Within MACE-MPA-0 (machine-learned potential), the (11-20) surface of PbCdTe2 (R-3m) (8.8 Å film) is found to have a surface formation energy of 0.10 J/m^2.

The (10-10) surface of NbAl5 (P6322) (4.3 Å film) was studied in DFT-PBE, where its surface formation energy equals 1.69 J/m^2.

The (010) surface of TiTaCoAl3 (Amm2) (5.6 Å film) was studied in DFT-PBEsol, where its DOS within ~0.2 eV of E_F equals 0.979 states/eV per atom, its degree of spin polarisation around E_F equals 5.32 % and its maximum spin magnetic moment on a single atom equals 0.238 μ_B.

Within DFT-PBEsol, the (112̄0) TaMoCN surface (P3m1, No. 156) (7.3-Å-thick slab) is found to have a DOS within ~0.2 eV of E_F of 0.397 states/eV per atom.

A substitutional Sn impurity at the P site (Sn_P) in Li₂GaPTe (P4/mmm, No. 123) (1 of 5 replaced) was studied in PW91 (remark: doubtful), where its DOS within ~0.4 eV of E_F equals 0.260 states/eV per atom.

Within PBE+D3(BJ), a 2D slab of BiSbSTe₂ (R3m, No. 160) (1 ML) (remark: doubtful) is found to have an EA of 3.95 eV.

CsRb3Au7Sn2 (R3m) was studied in DFT-PBEsol, where its mass per unit volume equals 8.545 g/cm³, its average nearest-neighbor distance equals 2.924 Å, its a-axis lattice constant equals 6.829 Å, its unit-cell edge length c equals 28.95 Å, its average nearest-neighbor distance around Cs (CN = 17) equals 3.870 Å and its average nearest-neighbor distance around Rb (CN = 17) equals 3.917 Å.

Within LAK, a substitutional Pb impurity at the Nb site (Pb_Nb) in ordered Ta₀.₅Nb₀.₅N (Pmma, No. 51) (1 of 8 replaced) (remark: doubtful: it includes the strain energy of another functional's geometry) is found to have a substitution energy of 6.44 eV.

As measured, Li3Sb (Fm-3m) has a volume of 17.64 Å³/atom (diffraction). Within vdW-DF2, Li3Sb (Immm) is found to have an atomic volume of 18.9 Å³/atom.

Within DFT (LDA), a 2D slab of ordered W₀.₅Mo₀.₅O₃ (Amm2, No. 38) (layer count 3) (remark: doubtful) is found to have a work function of 8.96 eV.

the (112̄0) Li₂TaSbO₆ surface (R3̄, No. 148) (10.4-Å-thick slab) was studied in DFT-PBE, where its EA equals 4.87 eV.

HfZrTi2Ge4Si4 (C2) was studied in LAK, where its DOS within ~0.4 eV of E_F equals 0.316 states/eV per atom.

Measurements on bulk HfS2 (1T octahedral layered, P-3m1) find a band gap of 1.96 eV. A 2D slab of hafnium disulphide (HfS₂) (P6₃/mmc, No. 194) (1 ML) was studied in rVV10, where its theoretical E_gap equals 1.12 eV.

Within DFT-PBEsol, the (112̄0) HfTa₂O₆ surface (P3̄m1, No. 164) (7.2-Å-thick slab) is found to have an average nearest-neighbor distance of 1.981 Å, a slab thickness d between the centres of the outermost atoms of 6.102 Å and a shortest interatomic distance d_min of 1.839 Å.

the (112̄0) PbCdSSe surface (R3m, No. 160) (6.1-Å-thick slab) was studied in optB86b-vdW, where its VBM depth below vacuum equals 5.31 eV.

A 2D slab of ZnBi₂Te₄ (R3̄m, No. 166) (1 ML) was studied in MACE-MPA-0 (machine-learned potential) (remark: doubtful: it includes the strain energy of another functional's geometry), where its E_f equals -0.24 eV per atom.